formula	symmetry	case	theory	atomic volume [Å^3/atom]	observed
FeSn2	I4/mcm	-	PET-OMat-S (machine-learned potential)	19.2	volume = 18.92 Å³/atom (295 K, diffraction)
Co-Pt-Cu compound Co2Pt2Cu3	I4mm	-	GGA-PBEsol	12.3	-
CaCrRh2	P4/mmm	at 12 GPa	OFR2	14.8	-
Sc8In2AlGa	Imm2	+4.5% biaxial strain in the (100) plane	GGA-PBEsol	22.4	-
Mo-Co-Ti compound MoCo2Ti	I4/mmm	under an applied pressure of 10 GPa	r²SCAN	12.2	-
Rb2ScAlF4Cl4	I4/mmm	-	PET-MAD-S 1.6 (machine-learned potential)	21.1	-
Zr4GaSiC2	P-6m2	-	SG4	16.2	-
silver gold indium antimonide (AgAu5In4Sb4)	P-1	(100) biaxial strain, ε = +1%	MACE-MPA-0 (machine-learned potential)	25.2	-
pyrite-type silicon(IV) oxide	-	-	GGA-PBEsol	7.4	SiO2 (P3121): volume = 12.58 Å³/atom (diffraction)
Ti4PbSiC2	P-6m2	-	GGA-PBEsol	13.9	-
strontium magnesium hydride (Sr2MgH6)	P-3m1	-1% [11-20] uniaxial strain	mBEEF	12.5	-
RhO2 (rhodium(IV) oxide)	R-3m	-	r2SCAN+D3(BJ)	11.4	-